Within PET-OMat-S (machine-learned potential), Co2CuSn4 (C2/m) is found to have a formation energy of 0.15 eV/atom.
Within TASK, ordered Ta3W0.5Mo0.5 (Cmmm, orthorhombic) is found to have a DOS within ~0.4 eV of EF of 0.994 states/eV per atom.
CoRh3Bi4S4 (R3, rhombohedral) was studied in PET-OMat-S (machine-learned potential), where its lowest optical phonon frequency at Γ (imaginary shown as negative) equals 74.38 cm^-1.
NaAu3ZrTe4 (P-42m, tetragonal) was studied in r2SCAN, where its theoretical minimum vertical band gap equals 0.951 eV.
Within vdW-DF-cx, Fe2Pt3Pd7 (C2/m, monoclinic) (+3.6% shear strain between [010] and [100]) is found to have a magnetization M of 0.74 μ_B/atom.
Within PBEsol, Ag2Bi2ZrO4Se2 (I4/mmm, tetragonal) (+1.5% biaxial strain in the (001) plane, other dimensions held) is found to have a harmonic mean of the directional hole effective masses of 0.608 m₀, a median photon energy of the optical transitions of 3.798 eV, a strain-induced change in total energy of 6.552 meV/atom and an average in-plane stress (σxx + σyy)/2 (tensile > 0) of 4.430 GPa.
Within LDA, C10H12As2O4 (P-1) (remark: doubtful) is found to have a harmonic mean of the directional hole effective masses of 3.655 m₀.
Within r2SCAN, ScB12 (Fm-3m) (at 6 GPa) is found to have a DOS within ~0.4 eV of EF of 0.075 states/eV per atom.
Within rVV10, Bi4As2O3 (P-3m1, trigonal) is found to have a formation energy of -0.52 eV/atom.
Within MACE-MPA-0 (machine-learned potential), Cr3W3Ge2 (R32, rhombohedral) (remark: without LO-TO splitting) is found to have a highest Γ-point phonon frequency of 212 cm^-1.
Mg2SnSe4 (Cmc2_1, orthorhombic) was studied in MVS, where its harmonic mean of the directional hole effective masses equals 0.716 m₀.
CS2 (Cmce, orthorhombic) (at 1 GPa) was studied in PET-OMAD-S+D3(BJ) (machine-learned potential) (remark: doubtful: it relaxed to a cell whose proportions differ from the given one's by over 8%; without LO-TO splitting), where its highest Γ-point phonon frequency equals 1552 cm^-1. Experimentally, CS2 (Cmce) at ambient pressure has a highest zone-centre phonon of 1530 cm⁻¹ (ATR infrared).
Within r2SCAN, NbNi2Si2 (I4/mmm, tetragonal) is found to have a formation energy of -0.60 eV/atom.
Within PET-MAD-S 1.6 (machine-learned potential), Mg4SSe2Te (R3m) is found to have a single-crystal elastic constant C44 of 15.44 GPa, a Poisson's ratio (Hill) of 0.329, a longitudinal wave speed cL in a polycrystal of 4.674 km/s, a polycrystalline transverse sound velocity of 2.359 km/s and a Debye temperature ΘD from the average sound velocity of 262.3 K.
Within HISS, CdSnSeTe (Amm2, orthorhombic) is found to have a theoretical E_gap of 0.00 eV.
Within HSEsol, Nb5Cu2 (I4/mmm, tetragonal) is found to have a DOS within ~0.2 eV of EF of 0.703 states/eV per atom.